Measurements on Ag2CdP2S6 (C2/c) find a band gap of 2.49 eV (298 K, diffuse reflectance). HSE06+D3 gives Ag₂CdP₂S₆ (C2/c, no. 15) a calculated E_g^dir of 2.995 eV and a directionally averaged hole effective mass (harmonic mean) of 1.103 m₀.
DFT-LDA predicts that a neutral Li interstitial in Ba3InS4Cl (I4/mcm) (36-atom cell, from the pure elements) (remark: doubtful: it includes the strain energy of another functional's geometry) has an E_f of 0.21 eV.
HISS predicts that the (110) surface of Ta₅Mn₄Fe (P4/mmm, no. 123) (8.6 Å film) has a net magnetic moment μ of 0.52 μB per atom.
DFT-LDA gives the (110) surface of Co₃AlSi₅ (C2/c, no. 15) (9.7 Å film) a calculated E_gap of 0.00 eV.
rev-vdW-DF2 gives a two-dimensional (2D) nanosheet of B₂NAs (C2, no. 5) (1 layer) an ionization potential (IP) of 5.33 eV.
HSE06 hybrid DFT gives the (110) surface of Ca₄LaSe₅ (I4/mmm, no. 139) (8.9 Å film) a calculated E_gap of 0.00 eV.
PBEsol+U gives gallium at the molybdenum position in scheelite-type SrMoO₄ (1 in 4) a net spin magnetic moment per cell of 3 Bohr magnetons and a maximum local spin moment of 0.557 Bohr magnetons.
DFT (PBEsol) gives Ir₅Co (Pm, no. 6) a lattice parameter a of 2.706 angstrom, a length of lattice vector b of 4.330 angstrom, a c-axis lattice parameter of 7.095 angstrom, a calculated density of 20.75 g/cm3, a mean NN distance of 2.640 angstrom and a mean Co–neighbor distance (12 nearest neighbors) of 2.658 angstrom.